Calculated properties

At the DFT-r2SCAN level, AuPd₂Zr₆ [I4/mmm] shows a ΔEf of -0.48 eV/atom.
At the r²SCAN+rVV10 level, CsAt [Pm-3m] shows a V/N of 50.0 A^3/atom.
According to r²SCAN+rVV10, Sr₂CN₂F₂ [P-3m1] has a ΔEf of -2.41 eV/atom.
According to r²SCAN+rVV10, Tl4In3AlS8 [P4/nbm] has a bulk modulus B of 36 GPa.
At the DFT-HSE06 level, CaGeN₂ [I-42d] shows a calculated VBM–CBM gap of 4.09 eV.
At the PBE0 level, PtMg₅Ca₁₈O₂₄ [P-1] shows a magnetic moment of 0.00 μB per atom.
According to derived from HSE06, and from the study of self-trapping (r²SCAN, with the carrier's self-interaction removed), Ca₁₂Te₄O₂₅ [P1] has a calculated Eg − STH level depth of 1.77 eV.
According to r²SCAN+U, WTeO₆ [P2₁/c] has a G-modulus of 93 GPa and a Young's modulus E of 203 GPa.
At the DFT-r2SCAN level, graphitic zinc oxide shows a V/N of 11.3 A^3/atom. When ZnO (P63mc) is measured, the volume is 11.80 Å³/atom (diffraction).
At the DFT-r2SCAN level, a (100)-oriented surface of FeMgGe₂ [Pbam] shows a work function φ of 3.90 eV.
According to DFT-r2SCAN, a (14-50)-oriented surface of AlOsRu₆Zr₆ [R-3] has a work function φ of 4.27 eV.
At the DFT-HSE06 level, DyZnAsO [R-3m] shows a V/N of 17.4 A^3/atom.
According to DFT-r2SCAN, a (112)-oriented surface of Pd₅CoTi₂ [Pmmm] has an E_surf of 1.80 J/m2.
At the DFT-r2SCAN level, BaMgBeAl2N4 [I4/m] shows a bulk modulus B of 146 GPa.
At the DFT-r2SCAN level, Ti₂₁Sc₆C₂₆ [Fm-3m] shows a V/N of 10.8 A^3/atom.
At the DFT-r2SCAN level, Ni₄MgP₂ [P4₂/mnm] shows a magnetic moment of 0.00 μB per atom.